Formula & Symmetry & Method & Average volume per atom [Å³ per atom] & experiment \\
\hline
CZGSe & #42 & AM05 & 22 & Cu2ZnGeSe4 (I-42m): volume 21.73 Å³/atom (diffraction) \\
InGaBSb3 & #44 & DFT (r2SCAN) & 27 & - \\